- Co3Pd (No. 71): DFT (PBEsol) atomic volume 11.6 A^3/atom
- Ga4SnAs2Se (No. 121): DFT (PBEsol) atomic volume 24.6 A^3/atom
- CGe2Si5 (No. 156), +0.75% shear strain between [11-20] and [1-100]: OFR2 calculated energy gap 0.00 eV
- Sn5Se7 (C2/m): r2SCAN meta-GGA density of states within about 0.4 eV of the Fermi energy 0.230 states/eV per atom, Voigt–Reuss–Hill shear modulus 15.13 GPa, VRH-averaged elastic modulus E 37.99 GPa, VRH Poisson's ratio 0.255, longitudinal sound speed in the polycrystalline material 2.836 km s⁻¹, transverse sound velocity v_t of the polycrystalline aggregate 1.626 km s⁻¹
- GaAl3As2Bi2 (No. 156): DFT-LDA atomic volume 26.4 A^3/atom
- Ga4CO4 (No. 36): HISS calculated energy gap 4.99 eV
- Ba3Ti2S6 (No. 139), -0.5% biaxial strain in the (001) plane: HSE06 hybrid DFT (remark: doubtful: the run may have ended in a false, metastable or unconverged electronic or spin state) net magnetic moment μ 0.06 Bohr magnetons per atom
- BeAg2SiS4 (No. 121): DFT-LDA (remark: doubtful) reciprocal of the direction-averaged inverse hole effective mass 0.453 mₑ
- SrPb3S4 (No. 166), +0.5% uniaxial strain along [1-100]: DFT (PBEsol) softest optical mode frequency at q = 0 (negative if unstable) 37.03 1/cm
- NaS (No. 187): r2SCAN meta-GGA atomic volume 22.4 A^3/atom [experimental value: NaS (R-3m): volume 26.23 Å³/atom (diffraction)]
- Ga2O3 (No. 148), on the lattice of Al2O3: evGW@r²SCAN calculated energy gap 7.15 eV [experimental value: unstrained Ga2O3 (monoclinic beta, C2/m): band gap 4.56 eV (ceramic, UV-vis absorption)]
- WMoS3Se (No. 156): PBEsol+DMFT calculated energy gap 0.60 eV
- In2TeS4 (No. 87): DFT (PBEsol) bulk modulus 20 GPa
- LiSrTlCl6 (No. 149): DFT (PBEsol) softest optical mode frequency at q = 0 (negative if unstable) 11.68 1/cm, orientationally averaged electronic relative permittivity ε_r,∞ 3.477, mean long-wavelength refractive index 1.865
- Ag2GeCdCl6 (No. 146): DFT (PBEsol) m_e* 0.96 mₑ
- TiMoSSe3 (No. 156), +1.6% biaxial strain in the (0001) plane, other dimensions held: rVV10 softest optical mode frequency at q = 0 (negative if unstable) 21.36 1/cm
- Ca3Zn3BiSb2H3 (No. 146): HSE06 hybrid DFT (remark: doubtful: it includes the strain energy of another functional's geometry) enthalpy of mixing ΔH_mix from the P3m1 end members CaZnSbH and CaZnBiH 0.688 meV/atom
- YZn3Al4 (P4/mmm): DFT (PBEsol) ρ(300 K) 11.7 uOhm cm
- CaMn2Bi2 (No. 164): SCAN (remark: not the ground state) net magnetic moment μ 1.97 Bohr magnetons per atom
- CdGe2SiP4 (No. 42): DFT (PBEsol) atomic volume 19.8 A^3/atom
- Cu2SiO4 (No. 122): HSE06 hybrid DFT net magnetic moment μ 0.29 Bohr magnetons per atom
- Ca4SSe3 (No. 65), -1.2% biaxial strain in the (001) plane: DD-RSH-CAM calculated minimum direct band gap 3.593 eV
- ZrS2 (No. 166): HSE06+D3(BJ) calculated energy gap 1.31 eV [experimental value: ZrS2 (C6, P-3m1): band gap 1.68 eV (indirect)]
- IrAuSn4 (No. 123): r²SCAN-L atomic volume 23.6 A^3/atom